First-principles data

A15 Cr$_{3}$Si; rVV10; bulk modulus 247 GPa
Hg3AsS4Cl in P63mc, on the r2SCAN structure; DD-r2SCANH with spin-orbit coupling; calculated least direct gap 3.00 eV
Ni3TeO6 in R3; AM05; lattice constant a 5.066 Å; lattice constant c 13.782 Å [observed: a = 5.106, c = 13.762 Å (295 K, X-ray powder diffraction)]
TiOCl in Pmmn; HSE06+D3; volume 16.5 Å³ per atom [observed: volume = 17.06 Å³/atom (diffraction)]
KBH4 in P42/nmc; PBEsol; volume 11.7 Å³ per atom [observed: volume = 12.01 Å³/atom (diffraction)]
CoB in Pnma; vdW-DF-cx; lattice constant a 5.109 Å; lattice constant b 3.060 Å; lattice constant c 3.896 Å [observed: a = 5.243, b = 3.037, c = 3.948 Å (diffraction, on the paper's own axes)]
ZnBaOS in Cmcm; PBEsol; volume 18.9 Å³ per atom [observed: volume = 19.47 Å³/atom (240 K, diffraction)]
Heusler MnRu$_{2}$Si in Fm$\bar{3}$m; B3LYP; volume 13.2 Å³ per atom
B1 TaC; BLYP; bulk modulus 299 GPa [observed: bulk modulus = 330 GPa]
rock-salt NbC in Fm-3m; HSE06+D3; isotropic shear modulus 251 GPa; isotropic Young's modulus 610 GPa; isotropic Poisson's ratio 0.213; elastic constant C11 816 GPa; elastic constant C12 123 GPa; elastic constant C13 123 GPa [observed: shear modulus = 188 GPa (B1, 300 K), Young's modulus = 580 GPa, Poisson's ratio = 0.21 (fcc), C11 = 620 GPa (rock salt, single crystal), C12 = 200 GPa (rock salt, single crystal)]
hauerite (MnS$_{2}$) in Pa$\bar{3}$; r2SCANh; volume 18.8 Å³ per atom [observed: volume = 18.76 Å³/atom (diffraction)]
CsCl-type FeTi; r2SCAN+rVV10; formation energy -0.24 eV per atom [observed: formation enthalpy = -45 kJ/mol (at 298 K, by solution calorimetry)]
α-Sn$_{2}$Pd; PBE+D3; lattice constant a 6.511 Å; lattice constant c 24.459 Å [observed: a = 6.49, c = 24.39 Å (low-temperature, tI48)]
AlAs; HSE06+D3; isotropic shear modulus 45.0 GPa; isotropic Young's modulus 114 GPa; isotropic Poisson's ratio 0.268; elastic constant C11 122 GPa; elastic constant C12 62.0 GPa; elastic constant C13 62.0 GPa [observed: shear modulus = 42.4 GPa, Young's modulus = 116 GPa, Poisson's ratio = 0.27, C11 = 119.9 GPa (zincblende), C12 = 57.2 GPa (zinc blende, 300 K)]
zinc-blende BP; optB86b-vdW; TO phonon at Γ 801 cm⁻¹ [observed: zone-centre TO phonon = 799 cm⁻¹ (zincblende)]
scheelite-type MoSrO$_{4}$; RPBE; longitudinal speed of sound 4.50 km/s; transverse speed of sound 2.44 km/s; Debye temperature 320 K [observed: longitudinal speed of sound = 5.079 km/s (Hill average from single-crystal elastic constants, ultrasonic pulse), transverse speed of sound = 2.83 km/s (298 K, Hill average from single-crystal elastic constants, ultrasonic pulse), Debye temperature = 252 K (scheelite, from elastic constants)]
MnBr$_{2}$ in P$\bar{3}$m1; PET-OMATPES (a learned potential that was trained on r2SCAN), at its own relaxed structure and not DFT's; volume 28.0 Å³ per atom
LiCaAlF6 in P-31c; PBE0; calculated least direct gap 10.93 eV [observed: optical gap = 11.07 eV (VUV absorption edge at 112 nm)]
Lu in P6$_{3}$/mmc; rVV10; longitudinal speed of sound 3.06 km/s; transverse speed of sound 1.81 km/s; Debye temperature 195 K [observed: longitudinal speed of sound = 2.765 km/s (293 K), transverse speed of sound = 1.574 km/s (293 K), Debye temperature = 185 K (from elastic constants, at 0 K)]
WCeO$_{4}$Cl in Pc; B3LYP; spin moment of Ce 0.95 μB
Tl-2212 (Cu$_{2}$CaBa$_{2}$Tl$_{2}$O$_{8}$); optB88-vdW; longitudinal speed of sound 4.61 km/s; transverse speed of sound 2.55 km/s; Debye temperature 342 K [observed: Debye temperature = 255 K (calorimetric, low-temperature limit)]
La3CuO2S3 in Pnma; MS2; lattice constant a 13.991 Å; lattice constant b 3.917 Å; lattice constant c 12.446 Å [observed: a = 14.032, b = 3.934, c = 12.521 Å (diffraction, on the paper's own axes)]
Os$_{4}$CeP$_{12}$ in Im$\bar{3}$; HSEsol; calculated band gap 0.14 eV [observed: optical gap = 0.3 eV (filled skutterudite, optical)]
Fe$_{2}$SrAs$_{2}$ in I4/mmm; BLYP; formation energy -0.53 eV per atom